Computed values

* NiCo4 (Immm), (100) biaxial strain, ε = -1.6%: PBEsol density of electronic states g(E) within roughly 0.2 eV on either side of the Fermi level 1.075 states/eV per atom, spin polarisation of the electronic states near the Fermi level -71.89 %, maximum local spin moment 1.605 μ_B, energy difference ΔE with respect to the unstrained lattice 8.191 meV per atom, direction-averaged in-plane stress σip (positive for tension) -7.975 GPa
* MnTbSb2 (P4/nmm), (001) biaxial strain, ε = +2.4%: HSE06 density of electronic states g(E) within roughly 0.2 eV on either side of the Fermi level 0.382 states/eV per atom, spin polarisation of the electronic states near the Fermi level 31.83 %, maximum local spin moment 6.157 μ_B
* Mg2SrSb2O8 (R-3), (0001) biaxial strain, ε = +1.5%: HSE06 unit-cell parameter a 5.254 Å, lattice constant c 22.42 Å, mass density 4.719 g cm⁻³, average nearest-neighbor distance 1.998 Å, shortest O–neighbor distance in the first coordination shell 1.849 Å, longest O bond length in the first coordination shell 2.095 Å
* PbSnS2 (P21/m): GW (G0W0 from HSE06) computed Eg (direct) 1.254 eV
* GaRhLi2 (F-43m), +2.4% biaxial strain in (001), no Poisson relaxation: N12 (remark: doubtful: the differences between the cells may be largely numerical noise or rounding; without LO-TO splitting) highest Γ-point phonon frequency 460 1/cm
* Rb2UO4 (rubidium uranate) (Cmmm): MS-PBEl (remark: doubtful) conduction-band effective mass 8.18 m₀
* CrMoV2N4 (P-6m2): PBEsol incompressibility 364 GPa
* BiO2 (P42/mnm), started as Imma: r2SCAN V/N 15.4 Å³/atom; vs expt.: BiO2 (P21/m): volume 23.80 Å³/atom (298 K, diffraction)